We ran PBE on TcRuSi2 in Fm-3m and found that its volume is 13 Å3/atom.
We ran r²SCAN on Ca3InH in Pm-3m and found that its volume is 25 Å3/atom.
When SrIn2As2 in P63/mmc is calculated with r²SCAN, the volume is 29 Å3/atom.
When Cs2PoSe3 in Cm is calculated with r2SCAN+rVV10, the volume is 39 Å3/atom.
We ran PBEsol on montroydite (HgO) and found that its volume is 16 Å3/atom. In experiments on HgO (Pnma), the volume is 16.07 Å³/atom (diffraction).
When TbHgPb in Cmmm is calculated with r²SCAN, the volume is 26 Å3/atom.
When Ca2PdH5 in Immm is calculated with r2SCAN+rVV10, the volume is 11 Å3/atom.
We ran r2SCAN+rVV10 on Ge4Te3Se in R3m and found that its volume is 26 Å3/atom.
When Lu2RhIr in Amm2 is calculated with r²SCAN, the volume is 20 Å3/atom.
When Tl2Mn2O7 in Fd-3m is calculated with r2SCAN+U, the volume is 11 Å3/atom.
When Au2PbSb in P-6m2 is calculated with r2SCAN+rVV10, the volume is 24 Å3/atom.
When LaBiI2Cl in P-3m1 is calculated with r²SCAN, the volume is 40 Å3/atom.
When Sr(HF)2(HF2)F in P1 is calculated with r²SCAN, the volume is 12 Å3/atom.
We ran r2SCAN+rVV10 on Na2PdP2 in Cmcm and found that its volume is 21 Å3/atom.
We ran r2SCAN+U on K2LiVF6 in Fm-3m and found that its volume is 13 Å3/atom.
When BaGa2SiS6 in P1 is calculated with r2SCAN+rVV10, the volume is 23 Å3/atom.
We ran r²SCAN on Cs3Ga8Bi in I-4m2 and found that its volume is 30 Å3/atom.
We ran r²SCAN on La3PtIn5 in P-62m and found that its volume is 27 Å3/atom.
We ran r²SCAN on LiGaAl in Cmmm and found that its volume is 16 Å3/atom.
When Cs2HgNiCl6 in I4/mmm is calculated with r2SCAN+rVV10, the volume is 28 Å3/atom.
We ran r²SCAN on NaLiBa2F6 in Fm-3m and found that its volume is 14 Å3/atom.
When NaPtH2 in P4/mmm is calculated with r²SCAN, the volume is 11 Å3/atom.
We ran HSE06+D3 on Sc3AsSe2Br2 in Immm and found that its volume is 24 Å3/atom.
When B2 ZrPd in Pm-3m is calculated with r²SCAN, the volume is 19 Å3/atom.
When NaLaGeSe4 in Ama2 is calculated with r2SCAN+rVV10, the volume is 26 Å3/atom.
When NaLiNiH4 in Pmmm is calculated with r²SCAN, the volume is 10 Å3/atom.
When SrAcClF4 in R3m is calculated with r2SCAN+rVV10, the volume is 18 Å3/atom.
When AgZnAuI4 in I-4 is calculated with r²SCAN, the volume is 35 Å3/atom.
We ran r²SCAN on AcBe2Si2 in I4/mmm and found that its volume is 17 Å3/atom.
When Sr2OsN3 in Imm2 is calculated with rev-vdW-DF2, the volume is 16 Å3/atom.
We ran r²SCAN on Li2Ba2MoO6 in C2/m (no spin) and found that its volume is 13 Å3/atom.
We ran r²SCAN on AuReO4 in C2/c and found that its volume is 19 Å3/atom.